compound  symmetry  case  functional  remark  result  experiment
SrAlSnH  P3m1  -  r2SCAN+rVV10  -  K0 46 GPa  -
Ni3Sb2Te2  Cm  -  DFT (r2SCAN)  -  magnetization M 0.00 μB per atom  -
Sr12Ga14O33  I-4  -  DFT (r2SCAN)  -  magnetization M 0.00 μB per atom  -
orthorhombic KNbO3  -  -  a search for hops corrected in HSE06 (with a learned potential, which alone relaxed some or all structures)  here with no correction for the supercell's size  HSE06 migration energy for vacancy-mediated O diffusion along the most favorable pathway 0.50 eV  -
Mn2Ga2Ge  C2/m  -  DFT (r2SCAN)  -  maximum on-site magnetic moment 3.08 Bohr magnetons; magnetization 0.00 T; abs((N_↑ − N_↓)/(N_↑ + N_↓)) at EF 0.00 %; min(E_non-FM) − EFM -34 meV per magnetic atom  -
Tl2MoO4  C2  -  DFT (r2SCAN)  -  volume per atom 19.5 Å³ per atom  Tl2MoO4 (P-3m1): volume = 19.68 Å³/atom (350 K, diffraction)
brucite Mg(OH)2  P-3m1  (0001) surface  r2SCAN+rVV10  -  surface energy σ 0.30 J m⁻²  -
(100) Pb24Ti7SnO40 surface  P1  -  DFT (r2SCAN)  -  surface energy σ 0.38 J m⁻²  -
hexagonal ZnTiO3  -  -  NEVPT2  -  d–d excitation energy to the ³T_2(F) state of nickel(II) 0.978 eV; ³T1(F) crystal-field transition energy of divalent nickel 1.66 eV; E(³T_1(P)) of Ni²⁺ 3.27 eV  -
1T-ZrTe2  -  -  r2SCAN+rVV10  -  interlayer sliding barrier 3.64 meV/Å²; sliding barrier ΔE_slide (larger value if there are two inequivalent gaps) 3.64 meV/Å²  -
normal spinel Mg2SnO4  -  -  r2SCAN+U  -  volume per atom 11.2 Å³ per atom  -
TaW  Fd-3m  -  DFT (r2SCAN)  -  K0 259 GPa  -